Calculated properties

1. GeMoAs₂F₄ [Amm2]: mBJ calculated smallest valence-to-conduction band gap at the same k-point 1.025 eV
2. BaSe3 [P-421m]: LDA calculated energy band gap 0.87 eV; vs experiment: band gap 1.6 eV (powder, optical absorption edge)
3. MoC [P3m1]: PET-MAD-S 1.6 (machine-learned potential) formation energy per atom 0.20 eV/atom; vs experiment: MoC (simple hexagonal, P-6m2): formation enthalpy -8.4 kJ/mol (298 K)
4. FeCoNi2 [Pmm2], +0.5% uniaxial strain along [001]: PBE unit-cell edge length a 2.504 Å, lattice parameter b 3.505 Å, unit-cell parameter c 5.102 Å, ρ 8.610 g/cc, average nearest-neighbour interatomic distance 2.485 Å, shortest Ni–X distance (X in the first shell) 2.471 Å
5. CuAu₇ [C2/m], biaxial ε∥ = +2%, (100) plane: PBEsol (remark: doubtful) energy relative to the unstrained structure 6.693 meV per atom
6. ordered Zr₀.₅Ti₀.₅N [P4/mmm]: r2SCAN V/N 11.0 Å³ per atom
7. VTaO₅ [P2/m]: BLYP (remark: doubtful) directionally averaged hole effective mass (harmonic mean) 2.207 m_0
8. MgSnO₂ [P4/nmm]: r2SCAN calculated smallest valence-to-conduction band gap at the same k-point 2.475 eV
9. GeNbO₄ [R3̄m]: SCAN D(E) averaged from about 0.2 eV below to about 0.2 eV above EF 0.264 states/eV per atom
10. Zn₅NiHf [P4/mmm]: MACE-MPA-0 (machine-learned potential) C44 72.80 GPa, Poisson's ratio (Voigt–Reuss–Hill average) 0.298, isotropic aggregate VP 4.340 km/s, polycrystalline transverse sound velocity 2.329 km/s, θD from elastic constants 307.1 K
11. FeMnSb₂O₆ [Cm]: PBEsol+U total magnetic moment per atom 0.89 Bohr magnetons per atom
12. ordered In₀.₅Ga₀.₅Se₀.₅Te₀.₅ [P6̄m2]: PET-OMat-S+D3(BJ) (machine-learned potential) formation energy per atom -0.40 eV/atom
13. ordered In₀.₅Ga₀.₅P₀.₇₅As₀.₂₅ [R3m], -1.5% uniaxial strain parallel to [0001]: r2SCAN electron effective mass m* 0.16 m_0
14. Ga2NP [P3m1]: PBEsol formation energy per atom -0.27 eV/atom
15. antifluorite Mg2Ge [Fm-3m]: PBE+D3(BJ) min. optical phonon freq. at Γ (imag. as negative) 225.8 cm-1
16. MgZnSe2 [P3m1]: LDA unit-cell edge length a 4.041 Å, unit-cell parameter c 6.653 Å, ρ 4.370 g/cc, average nearest-neighbour interatomic distance 2.449 Å